First-principles data

Au2As2P (C2/m) / DFT (PBEsol) / ΔE_mix vs. C2/m Au2P3 and C2/m Au2As3 65.59 meV atom⁻¹
rock-salt SnTe (Fm-3m), neutral vacant Te site (Va_{Te}), 32 atoms/cell / DFT (PBEsol) / calculated highest occupied to lowest unoccupied eigenvalue gap 0.135 eV
SeTeZr, 2D slab / DFT (PBEsol) / mixing enthalpy ΔH_mix with respect to ZrSe2 and ZrTe2 in the same 2D structure 5.014 meV atom⁻¹
hcp La (P63/mmc) / DFT (r2SCAN) / length of lattice vector a 3.823 angstrom / unit-cell parameter c 6.002 angstrom / D_calc 6.072 g/cc / avg. NN distance r_NN 3.725 angstrom / minimum nearest-neighbour distance 3.725 angstrom; vs experimental value: La (dhcp, P63/mmc): density 6.146 g/cm³ (297 K)
O7ScSi2Y (C2/m) / DFT (r2SCAN) / length of lattice vector a 10.37 angstrom / lattice parameter b 8.662 angstrom / unit-cell parameter c 6.724 angstrom
InGaSe2 (P-6m2), Pb substituting for Ga, 1 in 8 / PBE+D3(BJ) (remark: doubtful: the moment doesn't fit the electron count, so bands are partly filled on this k-mesh) / total spin moment per cell 0.556 Bohr magnetons / highest spin magnetic moment among all atomic sites 0.089 Bohr magnetons
epsilon-OTi(10-10) surface, 7.3 Å thin film / MACE-MPA-0 (machine-learned potential) / E_surf 1.16 J m⁻²
sinoite (N2OSi2), substitutional S impurity at the N site (S_{N}), on 1 of 12 sublattice sites / DFT (PBE) / length of lattice vector a 9.192 angstrom / lattice parameter b 5.528 angstrom / unit-cell parameter c 4.932 angstrom / average bond length at the dopant site (3 nearest neighbors) 2.235 angstrom / change in average atomic volume 2.740 %
As2Se3 (P2_1/c), 2D slab, 2 ML / PBE+D3(BJ) / cleavage energy 0.47 J m⁻²
MnFeNi2 (Pmmm), (110) surface, 8.0 Å film / DFT-LDA (remark: not the ground state) / vacuum work function 4.80 eV
PbCa2F6 (P-3m1), (10-10) surface, 6.8 Å film / PBE0@PBE / calculated minimum direct energy gap 7.172 eV
FeNi3(100) surface (I4/mmm), 3.5 Å thin film / DFT (PBEsol) / avg. NN distance r_NN 2.372 angstrom / slab thickness between the outermost nuclei 1.661 angstrom / minimum nearest-neighbour distance 2.370 angstrom
Si2Zr(001) surface (Cmcm), 5.5 Å thin film / DFT (PBEsol) (remark: doubtful) / average DOS within approximately ±0.2 eV of the Fermi level 0.477 states/eV per atom
Mo3NbW3 (R3m) / DFT (PBEsol) / average DOS within approximately ±0.4 eV of the Fermi level 0.471 states/eV per atom
ordered Sn0.5Si0.5O2(100) surface (Pmn2_1), 4.4 Å thin film / PBE0@PBE / VBM depth below vacuum 8.55 eV
WMoIrCo5 (Amm2) / PET-OMat-S (machine-learned potential) / atomic volume 12.1 Å^3/atom
NiSiTi (P4/nmm) / DFT (PBE) / atomic volume 13.5 Å^3/atom; vs experimental value: NiSiTi (Pnma): volume 13.19 Å³/atom (diffraction)
sphalerite-type CdTe / DFT (PBEsol) (remark: doubtful) / length of lattice vector a 6.493 angstrom; vs experimental value: a = 6.48 Å (zincblende, 300 K)
NNb, thin (11-20)-oriented layer, thickness ~9 Å, Ta replacing the outermost Nb atoms / DFT (PBE) / average DOS within approximately ±0.2 eV of the Fermi level 0.570 states/eV per atom
ordered In0.8Al0.2P0.4As0.6(100) surface (I-4m2), 8.4 Å thin film / r²SCAN+D3(BJ) / electron affinity 3.89 eV
SSeSn (P3m1), substitutional Bi impurity at the Sn site (Bi_{Sn}) (next to 6 S), on 1 of 8 sublattice sites / r²SCAN+rVV10 / length of lattice vector a 3.778 angstrom / unit-cell parameter c 12.17 angstrom / average bond length at the dopant site (6 nearest neighbors) 2.730 angstrom / change in average atomic volume 1.359 %
In3Ga2As3Sb2 (R3m), (11-20) surface, 4.3 Å film / DFT (r2SCAN) / VBM depth below vacuum 5.24 eV
Ge-I(110) surface, 12.1 Å slab, dangling bonds saturated with H / DFT (PBEsol) / electron affinity 3.71 eV
CdPbSSe (R3m), neutral vacant Pb site (Va_{Pb}), 28 atoms/cell / hybrid DFT (HSE06) (remark: doubtful) / total spin moment per cell 2 Bohr magnetons